Simulation summary

Task: estimate the PBEsol result for rhombohedral Ga7N2P5 (space group No. 160).
Answer: computed bandgap energy 0.00 eV

Task: estimate the PBE result for orthorhombic NiCrO4 (space group No. 63).
Answer: atomic volume 11.7 Å³/atom
In experiments on it, the volume is 11.51 Å³/atom (diffraction).